Simulation summary

According to LDA, tetragonal CrPt<sub>6</sub>Bi (space group P4/mmm) has a density of states within about 0.2 eV of the Fermi level of 1.138 states/eV per atom, a spin polarisation near the Fermi level of 55.61 % and a largest spin moment on one atom of 2.759 μB.
At the WC level, tetragonal Ti<sub>4</sub>NiRh (space group P4/mmm) (remark: doubtful: the average over energy may be far from the value at the Fermi level itself, and can even change the other way) shows a density of states within about 0.2 eV of the Fermi level of 0.707 states/eV per atom.
According to LDA, monoclinic ZrV<sub>2</sub>S<sub>4</sub> (space group Cm) has a density of states within about 0.2 eV of the Fermi level of 0.580 states/eV per atom, a spin polarisation near the Fermi level of 7.58 % and a largest spin moment on one atom of 1.947 μB.
According to GGA-PBEsol, monoclinic Hf<sub>2</sub>InTe<sub>4</sub> (space group P2/m) (under uniaxial strain of +3% in the [010] direction) has a density of states within about 0.2 eV of the Fermi level of 0.413 states/eV per atom, an energy relative to the unstrained cell of 4.392 meV/atom and a uniaxial stress, positive in tension of 1.525 GPa.
At the HSE level, MnFe3Co2Pt4 (space group Pmm2) shows a density of states within about 0.2 eV of the Fermi level of 0.281 states/eV per atom, a spin polarisation near the Fermi level of -32.21 % and a largest spin moment on one atom of 3.914 μB.
According to HISS, hexagonal Mn<sub>3</sub>Pt (space group P6<sub>3</sub>/mmc) has a density of states within about 0.2 eV of the Fermi level of 0.442 states/eV per atom.
At the HSE level, orthorhombic CeFeGa<sub>2</sub> (space group Cmcm) (remark: doubtful: it relaxed to a cell whose proportions differ from the given one's by over 8%) shows a density of states within about 0.2 eV of the Fermi level of 0.465 states/eV per atom.
According to GGA-PBEsol, tetragonal Ga<sub>8</sub>Pb (space group I4/mmm) (lattice parameters set to Al<sub>8</sub>Pb values) has a density of states within about 0.2 eV of the Fermi level of 0.394 states/eV per atom.
According to HSE, cubic BaMoO<sub>3</sub> has a density of states within about 0.2 eV of the Fermi level of 0.302 states/eV per atom, a shear modulus (Hill average) of 107.2 GPa, a Young's modulus (Hill average) of 273.4 GPa, an elastic constant C11 of 370.8 GPa, an elastic constant C12 of 118.0 GPa and an elastic constant C44 of 96.05 GPa. As measured, it has a shear modulus of 94 GPa (cubic perovskite).
According to HSE, Eu2Zn7Al (space group P-4m2) (+2% uniaxial strain along [110], other dimensions held) (remark: doubtful) has a density of states within about 0.2 eV of the Fermi level of 0.468 states/eV per atom.
At the LDA level, tetragonal SrHg<sub>2</sub>Ga<sub>2</sub> (space group P4/nmm) (remark: doubtful) shows a density of states within about 0.2 eV of the Fermi level of 0.355 states/eV per atom.
According to LDA, cubic MoCr<sub>4</sub>Al (space group F-43m) (under uniaxial strain of +0.75% in the [110] direction) has a density of states within about 0.2 eV of the Fermi level of 0.654 states/eV per atom.
At the TASK level, rhombohedral TiSnTaS<sub>6</sub> (space group R3) (+1.6% (0001) biaxial strain, out-of-plane dimension fixed) shows a density of states within about 0.2 eV of the Fermi level of 0.200 states/eV per atom.
At the HSE level, monoclinic FePt<sub>2</sub>Ni<sub>6</sub> (space group C2/m) shows a density of states within about 0.2 eV of the Fermi level of 0.393 states/eV per atom, a spin polarisation near the Fermi level of -40.15 % and a largest spin moment on one atom of 3.473 μB.
At the GGA-PBEsol level, cubic CrIr<sub>3</sub> (space group Pm-3m) ([110]–[001] shear strain: +0.75%) shows a density of states within about 0.2 eV of the Fermi level of 0.707 states/eV per atom, a mean Fermi velocity of 5.804 10⁵ m/s, a spin polarisation near the Fermi level of 39.25 %, a largest spin moment on one atom of 1.501 μB, an energy relative to the unstrained cell of 0.671 meV/atom and a shear stress of 2.217 GPa.
At the TASK level, monoclinic InSbSe<sub>4</sub> (space group C2/m) shows a density of states within about 0.2 eV of the Fermi level of 0.424 states/eV per atom.
According to vdW-DF2, monoclinic Sc<sub>2</sub>FeRu<sub>3</sub>C<sub>2</sub>P<sub>2</sub> (space group Cm) has a density of states within about 0.2 eV of the Fermi level of 0.415 states/eV per atom.
At the GGA-PBEsol level, tetragonal Mg<sub>4</sub>PtCu<sub>3</sub> (space group P4/mmm) shows a density of states within about 0.2 eV of the Fermi level of 0.304 states/eV per atom, a shear modulus (Hill average) of 41.11 GPa, a Young's modulus (Hill average) of 106.8 GPa, an elastic constant C11 of 169.2 GPa, an elastic constant C12 of 18.64 GPa and an elastic constant C13 of 77.21 GPa.
According to GGA-PBEsol, tetragonal BaMgAg<sub>2</sub>Al (space group I-4m2) (under uniaxial strain of -0.5% in the [110] direction) has a density of states within about 0.2 eV of the Fermi level of 0.564 states/eV per atom, an energy relative to the unstrained cell of 0.047 meV/atom and a uniaxial stress, positive in tension of -0.175 GPa.
According to N12, Sr2Ag2PSb (space group P-6m2) (at 2 GPa) has a density of states within about 0.2 eV of the Fermi level of 0.051 states/eV per atom.
At the r²SCAN level, TiCo (space group Pnma) shows a density of states within about 0.2 eV of the Fermi level of 0.854 states/eV per atom, a shear modulus (Hill average) of 46.29 GPa, a Young's modulus (Hill average) of 127.4 GPa, a Poisson's ratio (Hill average) of 0.376, a longitudinal speed of sound in a polycrystal of 5.844 km/s and a transverse speed of sound in a polycrystal of 2.603 km/s. In experiments on TiCo (Pm-3m), the shear modulus is 54 GPa and the Young's modulus is 143 GPa.
According to LDA, rhombohedral Nb<sub>3</sub>Mo<sub>3</sub>PbGe (space group R3) (under uniaxial strain of +3% in the [0001] direction) has a density of states within about 0.2 eV of the Fermi level of 0.460 states/eV per atom.
At the r²SCAN level, trigonal Ti<sub>5</sub>Mo<sub>4</sub> (space group P-3m1) ((10-10) plane strained biaxially by +2.4%) shows a density of states within about 0.2 eV of the Fermi level of 1.168 states/eV per atom, an energy relative to the unstrained cell of 10.36 meV/atom and a mean in-plane stress, positive in tension of 3.515 GPa.
According to HSE, rhombohedral PdZnO<sub>2</sub> (space group R-3m) has a density of states within about 0.2 eV of the Fermi level of 0.416 states/eV per atom and a mean Fermi velocity of 6.216 10⁵ m/s.